Calculated properties

tetragonal HoCoGa$_{5}$ in P4/mmm; DFT (PBE); volume: 17.3 Å³/atom
tetragonal BaFe$_{2}$OSe$_{2}$ in P4/mmm; DFT (r2SCAN); largest atomic moment: 3.20 μB; magnetisation: 0.00 T; lead of parallel spins over the best other order: -34 meV per magnetic atom; vs experimental value: BaFe2OSe2 (Pmmn): ordered moment 3.39 μB (for Fe, 2 K, neutron powder diffraction)
monoclinic Sr$_{2}$RuTcO$_{6}$ in P2$_{1}$/c; DFT (r2SCAN); net magnetic moment: 0.00 μB/atom
monoclinic AsHBr$_{2}$ in P2$_{1}$; rVV10; formation energy: -0.26 eV/atom
hexagonal Y$_{3}$IrAl$_{3}$Si$_{2}$ in P-62m; DFT (PBE); net magnetic moment: 0.00 μB/atom
ScAsO4 in P4/nbm; DFT (r2SCAN); density: 4.98 g/cm³; energy above competing phases: 57 meV/atom
tetragonal Li$_{2}$BaGeSe$_{4}$ in I-42m; hybrid DFT (HSE06); calculated band gap: 2.27 eV; vs experimental value: band gap 2.4 eV (powder)
tetragonal Y$_{2}$InAs in I4$_{1}$/amd; DFT (r2SCAN); density: 5.57 g/cm³; energy above competing phases: 257 meV/atom; cohesive energy: 4.34 eV/atom; states at Fermi level: 0.68 per eV per atom
tetragonal Cd$_{2}$SiTe$_{4}$ in I-4; HSEsol; formation energy: -0.34 eV/atom
CuMnF4 in P2/c; r2SCAN+U; volume: 13.4 Å³/atom
orthorhombic RbCuO in Cmcm; hybrid DFT (HSE06); calculated band gap: 2.26 eV
tetragonal Mn$_{2}$CoGa in P4$_{1}$22; DFT (r2SCAN); formation energy: -0.13 eV/atom
orthorhombic TlAgS in Cmcm; r2SCAN+rVV10; density: 7.60 g/cm³; energy above competing phases: 51 meV/atom; cohesive energy: 3.10 eV/atom
MnFeIrO4 in Imma; DFT (r2SCAN); largest atomic moment: 3.84 μB; magnetisation: 0.00 T; size of the spin polarisation at Fermi level: 100 %; lead of parallel spins over the best other order: -177 meV per magnetic atom
Ba4Bi2O in I4mm; PBEsol, quasi-harmonic to first order; mean linear thermal expansion at 300 K by PBEsol: 14.2 10⁻⁶/K; mean linear thermal expansion from 300 to 1000 K by PBEsol: 14.4 10⁻⁶/K; mean Grüneisen parameter at 300 K by PBEsol: 1.23; thermal pressure coefficient at 300 K by PBEsol: 1.37 MPa/K
CrRuCl6 in P21/m; r2SCAN+U; density: 3.24 g/cm³
rhombohedral AlCrO$_{3}$ in R-3; r2SCAN+rVV10; calculated band gap: 3.35 eV
Ti6O11 in C2/m; r2SCAN+U; formation energy: -3.24 eV/atom; vs experimental value: Ti6O11 (P-1): formation enthalpy -5248.1 kJ/mol (298 K)
orthorhombic CoIrB$_{2}$ in Pmc2$_{1}$; DFT (r2SCAN); shear modulus: 104.5 GPa; Young's modulus: 283 GPa
tetragonal Si$_{2}$CS$_{2}$ in I-4m2; HSEsol; calculated band gap: 1.35 eV
Hf3Ni2Os3B2 in Pbam; DFT (r2SCAN); net magnetic moment: 0.00 μB/atom
monoclinic Li$_{4}$ScSbO$_{6}$ in C2; DFT (r2SCAN); electronic permittivity by r2SCAN: 3.45
orthorhombic CeNiCu in Pnma; DFT (r2SCAN); volume: 17.1 Å³/atom
BSCl in Amm2; hybrid DFT (HSE06); calculated band gap: 3.32 eV